DFT results

magnesium zinc oxide (MgZnO2) (space group P-4m2), +1% biaxial strain in the (001) plane by HSE06 => theoretical E_g^dir 3.409 eV; vs measured: MgZnO2 (alloy, P63mc): band gap = 4.5 eV (film)
MoRu2Al intermetallic (space group Fm-3m), on the lattice of MoCo2Al by LDA => density of states within about 0.2 eV of the Fermi energy 0.606 states/eV per atom, ⟨v_F⟩ 3.478 10⁵ m/s, isotropic shear modulus μ (Hill approximation) 168.9 GPa, E_Hill 453.7 GPa, C11 660.8 GPa, C12 391.8 GPa